Calculations on antiperovskite La3InN with DFT (PBEsol) yield a Poisson's ratio (Voigt–Reuss–Hill average) of 0.238, a longitudinal sound velocity vl (polycrystalline) of 4.363 km/s, a transverse acoustic velocity vT in polycrystalline form of 2.557 km/s and an elastic Debye temperature θD of 285.0 K. Calculations on L12 TiAl3 [Pm-3m] with PET-OMAD-S (machine-learned potential) yield a V/N of 15 Å³ per atom. With MACE-MPA-0 (machine-learned potential), we obtain for AlB2-type ZrB2 [P6/mmm, #191] (-0.5% biaxial strain in the (10-10) plane) a V/N of 10 Å³ per atom. As measured, unstrained ZrB2 (P6/mmm) has a volume of 10.18 Å³/atom (diffraction). With HSEsol, we obtain for half-Heusler ScAuSn [F-43m] (at 1.5 GPa) a theoretical energy band gap of 0.3 eV. Calculations on zircon-type LuVO4 with DFT (PBEsol) yield a bulk elastic modulus of 147 GPa. When it is measured, the bulk modulus is 147 GPa (powder, high-pressure X-ray diffraction in methanol-ethanol). With GW (G₀W₀@PBE), we obtain for NaCl-type BaS (at 1.5 GPa) a theoretical energy band gap of 3.4 eV. When BaS (NaCl type, Fm-3m) at ambient pressure is measured, the band gap is 3.81 eV (single crystal, 2 K, indirect, X conduction band to Γ valence band). Calculations on LiI [P63mc, #186] (+4.5% shear strain between [11-20] and [0001]) with PBE+SOC yield a theoretical Eg (direct) of 4.126 eV. In the lab, LiI (P63mc) shows an optical gap of 6.12 eV (film, exciton spectrum). Calculations on Cs2SnI6 double perovskite with optB88-vdW yield a Hill-averaged shear modulus GH of 6.15 GPa, a Hill Young's modulus EH of 16.04 GPa, a stiffness matrix element C11 of 18.01 GPa, a stiffness matrix element C12 of 11.34 GPa, a stiffness matrix element C44 of 9.27 GPa and a Poisson's ratio (Voigt–Reuss–Hill average) of 0.303. With HSE06 hybrid DFT, we obtain for zinc-blende ZnS (-0.8% uniaxial strain along [111]) a theoretical Eg (direct) of 3.457 eV. When unstrained ZnS (sphalerite, F-43m) is measured, the band gap is 3.6 eV. With DFT (PBEsol), we obtain for cubic BP (at 20 GPa) an effective mass of electrons of 0.31 mₑ. When BP (zincblende, F-43m) at ambient pressure is measured, the electron mass is 0.67 m_e (300 K). Calculations on Li2PtCl6 [Fm-3m, #225] with WC yield a ΔEf of -1.1 eV/atom. Calculations on γ-TiAl [P4/mmm, #123] with DFT (PBE) yield an electronic density of states near the Fermi level (within about 0.2 eV) of 0.910 states/eV per atom, a ⟨vF⟩ of 3.682 10⁵ m/s, an unscreened plasma energy averaged over polarisation directions of 4.828 eV, an intraband plasma energy for polarisation parallel to the basal plane of 4.997 eV, an intraband plasma energy for polarisation parallel to the c axis of 4.471 eV and a direction-averaged ρλ of 8.853 10⁻¹⁶ Ω m². With r2SCAN meta-GGA, we obtain for Ti3NbN4 [Pm-3m, #221] (remark: without LO-TO splitting) a highest Γ-point phonon frequency of 573 1/cm. With PBE+D3(BJ), we obtain for alpha-quartz SiO2 [P3121] an effective mass of electrons of 0.50 mₑ. Experiment gives SiO2 (amorphous) an electron mass of 0.5 m_e (film, tunnelling effective mass, thermally grown thin oxide, Fowler-Nordheim tunnelling). With DFT (PBEsol), we obtain for InAl2As2Sb [I-4m2, #119] (on the lattice of InAl2P2Sb) a mean NN distance of 2.479 Å and an average of the 4 shortest interatomic distances from the As site of 2.501 Å. With PBE0@PBE, we obtain for BeZnS2 [P3m1, #156] (+2% uniaxial strain along [0001]) a theoretical energy band gap of 4.8 eV.